ZrSi3C4 (Amm2) | PET-OMAD-S (machine-learned potential) | lowest optical phonon at the zone centre (negative if imaginary): 136.8 cm⁻¹
ZrTiMo2N4 (Pmmm) | SevenNet-l3i5 (machine-learned potential) | lowest optical phonon at the zone centre (negative if imaginary): -282.6 cm⁻¹
GaAl2Lu2N5 (R-3m, No. 166) | hybrid DFT (HSE06) | calculated band gap: 2.2 eV
α-FeBiO3, (10-10)-plane biaxial strain: -2% | DFT-LDA | largest spin moment on one atom: 3.815 μB [observed: unstrained FeBiO3 (R3c): ordered moment 3.8 μB (for Fe, approximate)]
AlGaIn2P4 (P3m1, No. 156) | GFN1-xTB (tight binding) | volume: 24 Å³ per atom
Pd2LaSb (R-3m, No. 166) | LDA+SOC (remark: doubtful: it includes the strain energy of another functional's geometry) | energy of formation: -0.8 eV per atom
GaTlSSe (P63mc, No. 186), (0001)-plane biaxial strain: +1.2% | PET-MAD-S 1.6+D3(BJ) (machine-learned potential) | lowest optical phonon at the zone centre (negative if imaginary): 18.39 cm⁻¹
TaSiBi (P4/nmm) | DFT (PBEsol) | shear modulus (Hill average): 82.17 GPa | Young's modulus (Hill average): 203.1 GPa | elastic constant C11: 216.4 GPa | elastic constant C12: 99.37 GPa | elastic constant C13: 84.75 GPa | elastic constant C33: 188.6 GPa
ScZrRuPt (F-43m) | PET-OMat-S (machine-learned potential) | bulk modulus: 154 GPa
InGa3N3As (Cm), +2% biaxial strain in the (010) plane | DFT (r2SCAN) | lowest optical phonon at the zone centre (negative if imaginary): 77.39 cm⁻¹
SnTlCsCl5Br (Imm2, No. 44) | DFT-LDA | energy of formation: -1.4 eV per atom
LiO (P42/mnm), -1% biaxial strain in the (001) plane | DFT (PBEsol) | volume: 10 Å³ per atom [observed: unstrained LiO (P63/mmc): volume 8.47 Å³/atom (diffraction)]
ZnHg2Mg3Se6 (P3m1, No. 156) | DFT-LDA | energy of formation: -0.8 eV per atom
SnSe2 (R-3m, No. 166), in the unit cell of ZrSe2 | BEEF-vdW (remark: without LO-TO splitting) | top optical phonon: 247 cm⁻¹
TiSrO3 (R-3, No. 148) | DFT (r2SCAN) | density: 4.608 g/cm³ | mean distance to the nearest neighbour: 1.999 Å | lattice constant a: 5.378 Å | lattice constant c: 15.84 Å | mean distance from the Sr site to its 6 nearest neighbours: 2.511 Å [observed: TiSrO3 (perovskite, Pm-3m): density 5.12 g/cm³ (from unit-cell volume)]
Al3ZnHf2 (R-3m, No. 166) | SCAN+rVV10 | energy of formation: -0.5 eV per atom
Hf2SiPTe2 (P-4m2, No. 115) | rev-vdW-DF2 (remark: without LO-TO splitting) | top optical phonon: 368 cm⁻¹
AlRhTa (Imma, No. 74) | MACE-MPA-0 (machine-learned potential) | bulk modulus: 224 GPa
Ir3CoSb4S4 (R3, No. 146) | DD-r2SCANH | calculated smallest direct gap: 1.885 eV
Zn2CdHgS3Se (Pm), -1.2% biaxial strain in the (001) plane | DFT (r2SCAN) | calculated smallest direct gap: 0.977 eV
AuCl (I41/amd), +3% biaxial strain in the (001) plane, other dimensions held | HSE06@PBE | calculated band gap: 2.8 eV
ZnMg4O5 (C2/m, No. 12) | DFT (r2SCAN) | volume: 9 Å³ per atom
WVNb (P-3m1, No. 164) | DFT (PBEsol) (remark: without LO-TO splitting) | top optical phonon: 274 cm⁻¹
MgRaPH (P3m1, No. 156), (0001)-plane biaxial strain: -0.5% | PET-MAD-S 1.6+D3(BJ) (machine-learned potential) (remark: without LO-TO splitting) | top optical phonon: 1065 cm⁻¹